compound  symmetry  system  measured  functional  atomic volume [Å³ per atom]
TaSnS2  P63/mmc  +2% biaxial strain in the (0001) plane  unstrained TaSnS2 (P63/mmc): volume = 20.49 Å³/atom (diffraction)  PET-MAD-S 1.6 (machine-learned potential)  21.9
CoCuSi2As2  R3m  -  -  PBEsol  15.1
SrFe2P4O14  P-1  no spin  SrFe2P4O14 (P-1): volume = 12.15 Å³/atom (298 K, diffraction)  PBE  11.8
cubic BaF2  -  -  volume = 19.86 Å³/atom (diffraction)  r²SCAN  19.8
Ba2PbSnO6  Fm-3m  -  -  r²SCAN  14.9
CrMnAs2  P-3m1  -  -  PBE  16.1
Ge3N4  I-43d  -  -  SevenNet-l3i5 (machine-learned potential)  11.6
ordered Ge0.375Si0.625  Amm2  +4.5% biaxial strain in the (001) plane  -  GFN1-xTB (tight binding)  23.8
NaCl-type LiBr  -  at 1.5 GPa  LiBr (Fm-3m) at ambient pressure: volume = 20.81 Å³/atom (diffraction)  PW91  19.8
CuRhAs  P-62m  -  -  PBEsol  14.0
Ta3NbC2  Pm  -  -  MACE-MPA-0 (machine-learned potential)  13.9
TiNiSi  F-43m  -1.2% biaxial strain in the (110) plane  unstrained TiNiSi (Pnma): volume = 13.19 Å³/atom (diffraction)  PET-MAD-S 1.6 (machine-learned potential)  13.9